First-principles data

crystal  symmetry  case  functional  calculated band-gap energy [eV]  experimental value
CoCu4Al5  C2/m  (100) surface, 20.0 Å film  HSE06 hybrid DFT  0.0  -
nickel gold antimonide (Ni3AuSb8)  R-3  (0001) surface, 3.6-Å-thick slab  HSE06 hybrid DFT  0.0  -
magnesium mercury sulfide (MgHgS2)  R-3m  -  DFT-LDA  1.4  -
La2PdNiSb2  P-6m2  (11-20) surface, 4.5 Å film  PBEsol+DMFT  0.4  -
gallium vanadium oxide (Ga2V2O7)  C2/m  (010) surface, 8.5-Å-thick slab  HISS  3.3  -
europium gold arsenide (EuAuAs)  P6_3/mmc  -  HISS  0.0  band gap = 0 eV (metallic, no gap)
intermetallic Mg5Ni  P4/mmm  (101) surface, 9.0-Å-thick slab  TASK  0.0  -
intermetallic Mg6AuGa  -  (100) film, t_film ≈ 7 Å, surface ∥ parent {110}_tet, Cd replacing the outermost Mg  r2SCAN meta-GGA  0.0  -
Ge4Si3C  Cm  -  SG4  0.0  -
Nb3MoNi2Cu2  P4mm  -  HSE06 hybrid DFT  0.0  -
nickel tantalum sulfide (NiTa2S6)  C2/m  -  BEEF-vdW  0.0  -
Ti5Si  R32  -  DFT-LDA  0.0  -
intermetallic CsLi5Bi2  P3m1  -  DFT (PBEsol)  0.0  -
Mg2CaAsSb  P3m1  (11-20) surface, 11.2-Å-thick slab  HSE06 hybrid DFT  1.6  -
scandium zinc gallium germanide (Sc3ZnGa3Ge2)  P-62m  (10-10) surface, 5.9-Å-thick slab  HSE06 hybrid DFT  0.0  -
intermetallic Ru2PtGa3  Cmmm  -  WC  0.0  -